hexagonal Cs₅NaSe₃ (space group P6̄2m) by HSE06@PBE => calculated band gap 2.0 eV
monoclinic ordered PtGe₀.₄Si₀.₆ (space group C2/m) by DFT (PBE) => calculated band gap 0.0 eV
TaMoS2Te2 (space group P3m1) by PET-OMat-S (machine-learned potential) (remark: doubtful: it includes the strain energy of another functional's geometry) => formation energy -0.6 eV per atom
grattarolaite (Fe₃PO₇), +1.2% biaxial strain in the (0001) plane by DFT (PBE) (remark: not the ground state) => lattice constant a 8.284 Å, lattice constant c 6.924 Å, density 3.759 g/cm³, mean distance to the nearest neighbour 1.768 Å, shortest distance from P to its first shell of neighbours 1.550 Å, longest distance from P to its first shell of neighbours 1.591 Å; vs observed: unstrained Fe3PO7 (R3m): density = 4.06 g/cm³ (single crystal, 298 K, X-ray diffraction); unstrained Fe3PO7 (rhombohedral, hexagonal setting, R3m): a = 7.999, c = 6.852 Å (100 K, synchrotron X-ray powder diffraction)
trigonal LaScO₃ (space group P3m1) by DFT (PBE) => static dielectric constant 26; vs observed: LaScO3 (Pnma): static permittivity = 30 (298 K)
trigonal PtSeTe (space group P3m1), +2.4% uniaxial strain along [11-20] by PW91 => density of states within about 0.2 eV of the Fermi level 0.337 states/eV per atom, energy relative to the unstrained cell 4.316 meV/atom, uniaxial stress, positive in tension 2.547 GPa
Ru3CoAl6 (space group P3m1) by DFT (PBEsol) => formation energy -0.4 eV per atom
cubic RbKCd₂F₆ (space group Fm3̄m), on the lattice of RbKZn2F6 by DFT (PBE) => mean distance to the nearest neighbour 2.249 Å, mean distance from the Cd site to its 6 nearest neighbours 2.077 Å
tetragonal SrHf₂W₂S₆ (space group P4/mmm) by DFT (PBEsol) => formation energy -1.1 eV per atom
Ca2RuO4 (space group Cmce) by SCAN (remark: doubtful: the run may have ended in a false, metastable or unconverged electronic or spin state) => density of states within about 0.4 eV of the Fermi level 0.555 states/eV per atom, largest spin moment on one atom 0.000 μB; vs observed: Ca2RuO4 (Pbca): ordered moment = 1.3 μB (for Ru, by neutron diffraction, on a powder)
orthorhombic Ge₅Si (space group Imm2), +1% biaxial strain in the (001) plane, other dimensions held by SevenNet-0 (machine-learned potential) (remark: without LO-TO splitting) => highest zone-center phonon 302 cm⁻¹
orthorhombic ordered Sn₀.₅Ge₀.₅ (space group F222) by PET-MAD-S 1.6 (machine-learned potential) => volume 23 Å³ per atom
tetragonal Pb₂SnTiO₆ (space group P4mm), started as Cm by hybrid DFT (HSE06) => calculated band gap 3.5 eV
Pb3SnTi2O9 (space group Cmmm), at 4.5 GPa by LAK (remark: doubtful) => electron effective mass 3.77 electron masses
rhombohedral AuSbS₂ (space group R3m) by DFT (PBEsol) => density 7.100 g/cm³, mean distance to the nearest neighbour 2.546 Å, lattice constant a 4.022 Å, lattice constant c 19.17 Å, mean distance from the S site to its first shell of neighbours 2.860 Å
monoclinic ordered Si₀.₅Ge₀.₂₅Sn₀.₂₅ (space group Pm), +1.5% biaxial strain in the (010) plane by DFT (PBE) (remark: without LO-TO splitting) => highest zone-center phonon 421 cm⁻¹